r2SCAN run on calcite-type TiBO3, Zr-on-Ti substitution (Zr_{Ti}), sublattice concentration 1/8 (remark: doubtful: the cells may differ in a second way, such as a distortion that only some of them made, so their differences needn't come from the stated change) finished: substitution energy E_sub = -1.11 eV
PBEsol run on gamma-TiAl (P4/mmm), neutral Al monovacancy (V_{Al}), supercell of 32 atoms finished: N(E) within ~0.4 eV of EF = 0.925 states/eV per atom
rev-vdW-DF2 run on Al6 Ge5 (R-3c), Ru-on-Al substitution (Ru_{Al}), sublattice concentration 1/24 finished: computed energy gap between occupied and unoccupied states = 0.000 eV
PBEsol run on (11-20)-oriented Mg2 Pb2 S5 Sn1 surface (R-3m), t_film = 7.9 Å finished: VBM depth below vacuum = 4.95 eV
HSE06 run on Zr2PdS4 (I41/amd), neutral S vacancy, 28-atom cell, from the pure elements (remark: doubtful: it includes the strain energy of another functional's geometry) finished: E_form = 3.60 eV
v2-sregTM run on Pu (Fddd), (001) surface, 10.5 Å film finished: WF = 3.61 eV
SevenNet-0 (machine-learned potential) run on As4 Mg1 Si2 Zn1 (Ama2) finished: mean atomic volume = 23.7 Å³ per atom
HSE06 run on Ti3AlC2 MAX phase, Mg-on-Ti substitution (Mg_{Ti}) (6-fold site), sublattice concentration 1/24 finished: N(E) within ~0.4 eV of EF = 0.227 states/eV per atom
MS1 run on Co1 Cu2 Ni3, (0001) film, approximately 12 Å thick, with Pt on the outermost Ni sites (remark: doubtful) finished: spin polarisation of the electronic states near the Fermi level = -48.19 %
HSE06+D3(BJ) run on F6 In1 Pt1 (C2/m), Ge-on-In substitution (Ge_{In}), sublattice concentration 1/4 (remark: doubtful: it relaxed to a cell whose proportions differ from the given one's by over 8%) finished: N(E) within ~0.4 eV of EF = 0.164 states/eV per atom
LDA run on Nb1 Ni2 (I4/mmm), neutral Ni on the Nb site (Ni_{Nb}), nickel-rich, 27 atoms/cell (remark: doubtful: it includes the strain energy of another functional's geometry) finished: E_form = 0.71 eV
HISS run on RbI3 (Pnma), (001) surface, 14.7 Å film finished: computed bandgap = 3.26 eV
r2SCAN+SOC run on Al1 Mo3 Nb3 Pt1 (R3), neutral Pt on the Nb site (Pt_{Nb}), pure-element reservoirs, 32-atom supercell (remark: doubtful: it includes the strain energy of another functional's geometry) finished: E_form = -0.39 eV
PBEsol run on F6 Nb1 Zn1 (P312), neutral native Nb interstitial (Nb_{i}), pure-element reservoirs, 24-atom supercell finished: E_form = 1.09 eV
PBEsol run on (001)-oriented As1 Hg1 Sb1 Sn3 surface (P21/m), t_film = 8.9 Å finished: WF = 4.23 eV
r2SCAN+D3(BJ) run on ZrS2 (R-3m), sheet, 4 layers finished: VBM depth below vacuum = 6.72 eV [expt.: ZrS2 (P-3m1): ionisation energy = 6.9 eV (single crystal, (001) face, photoemission threshold)]
HSE06 run on Y3Ir7B2 (C2/m), neutral Y vacancy (20-fold site), 36-atom cell finished: N(E) within ~0.4 eV of EF = 0.590 states/eV per atom
HSE06 run on (110)-oriented Au2 Ga1 Sb1 surface (I-42d), t_film = 11.2 Å finished: computed bandgap = 0.00 eV
PBEsol run on Al1 B1 Ba1 F2 O3 (P63/m), neutral Al monovacancy (V_{Al}), pure-element reservoirs, 48-atom supercell finished: E_form = 12.55 eV
r2SCAN run on B2 Ir3 Lu1 (P6/mmm) finished: N(E) within ~0.4 eV of EF = 0.297 states/eV per atom
optB86b-vdW run on Nb1 Pd2 Pt5 (I4/mmm), Ta-on-Nb substitution (Ta_{Nb}), sublattice concentration 1/5 (remark: doubtful: it includes the strain energy of another functional's geometry) finished: substitution energy E_sub = -0.35 eV
WC run on (10-11)-oriented α-rhombohedral B surface, t_film = 4.0 Å finished: computed Eg^dir = 0.212 eV [expt.: B (amorphous): smallest direct gap = 2.08 eV (298 K, onset of direct absorption, tentative assignment, 0.37 um film, optical absorption)]
r2SCAN run on Br6 Fr2 Pd1 (Fm-3m) (remark: doubtful) finished: orientationally averaged effective hole mass (harmonic average) = 1.622 m0
LDA run on Al4 Cu1 Ru3 (Pmmm), neutral Ru monovacancy (V_{Ru}) (14-fold site), pure-element reservoirs, 32-atom supercell (remark: doubtful: it includes the strain energy of another functional's geometry) finished: E_form = 2.00 eV